Simulation summary

| crystal | symmetry | case | method | remark | result | experimental value |
|---|---|---|---|---|---|---|
| strontium zinc nickel oxide (SrZnNiO₃) | Cmcm | - | r2SCAN+U | - | total magnetic moment per atom 0.00 μB per atom | - |
| BiCuNi2O6 | Cmmm | - | r2SCAN+U+rVV10 | - | largest atomic magnetic moment 1.64 Bohr magnetons; magnetisation μ0M 0.00 T; lowest energy among non-FM spin configurations, referenced to FM -28 meV per magnetic atom | - |
| LaYIrO5 | Pmmn | - | r2SCAN | - | largest atomic magnetic moment 0.20 Bohr magnetons; magnetisation μ0M 0.04 T; Fermi-level spin polarization magnitude 18 %; lowest energy among non-FM spin configurations, referenced to FM 5 meV per magnetic atom | - |
| famatinite-type InGa₃N₄ | - | light: 520, lifetime: 1, gap: HSE06, bands: semilocal | HSE06, with r2SCAN's spin-orbit correction | - | calculated bandgap of the PV cell absorber 2.15 eV | In0.25Ga0.75N (alloy, wurtzite, P63mc): band gap 2.71 eV (film, spectroscopic ellipsometry) |
| intermetallic UCo | Fd3̄m | - | r2SCAN | - | enthalpy of formation -0.18 eV/atom | - |
| intermetallic Ti₂Co₃RhIn₂ | P4₂/mcm | - | r2SCAN | - | ρ_calc 8.67 g/cm^3; ΔE vs. competing phases 4 meV atom⁻¹; cohesive energy (E_coh) 4.62 eV/atom; total DOS at the Fermi energy 0.32 per eV per atom | - |
| bismuth sesquioxide | Fdd2 | - | r2SCAN | - | enthalpy of formation -1.09 eV/atom | Bi2O3 (monoclinic, P21/c): formation enthalpy -574 kJ/mol (298 K) |
| VPo₂ | C2/m | - | r2SCAN+rVV10 | - | ρ_calc 9.13 g/cm^3; ΔE vs. competing phases 72 meV atom⁻¹; cohesive energy (E_coh) 3.46 eV/atom; total DOS at the Fermi energy 0.52 per eV per atom | - |
| Si3B22C4 | P1 | - | r2SCAN | - | bulk modulus K 216 GPa | - |
| tungsten molybdenum nitride (W₂MoN₆) | I4₁/amd | - | HSE06 | - | calculated Eg 1.14 eV | - |
| SbB2O2F5 | P1 | - | HSE06 | - | calculated Eg 6.87 eV | - |
| calcite-type vanadium(III) borate | R3̄c | transition: Curie | r2SCAN+U fit to orders | - | MFA Curie temperature from a fit to different magnetic orderings 79 K; Weiss constant from a fit to ordered spin states 79 K; spin-wave bandwidth (total-energy mapping method) 43 meV; spin-wave stiffness constant from a fit to the energies of magnetic configurations 43 meV Å² | - |
| aluminium orthophosphate | P2 | (110) facet | r2SCAN | perhaps lowered by a distortion | surface energy σ 0.93 J m-2 | - |
| Mg5Nb3O12 | R3c | - | PBEsol | - | largest atomic magnetic moment 0.15 Bohr magnetons; magnetisation μ0M 0.05 T; Fermi-level spin polarization magnitude 72 %; lowest energy among non-FM spin configurations, referenced to FM 9 meV per magnetic atom | - |
| FeGeS₂ | Pnma | - | r2SCAN+rVV10 | - | enthalpy of formation -0.38 eV/atom | - |
| bismuth iridium oxide (BiIr₂O₇) | C2/c | - | r2SCAN+rVV10 | - | ρ_calc 9.75 g/cm^3; ΔE vs. competing phases 37 meV atom⁻¹; cohesive energy (E_coh) 4.70 eV/atom; total DOS at the Fermi energy 0.33 per eV per atom | - |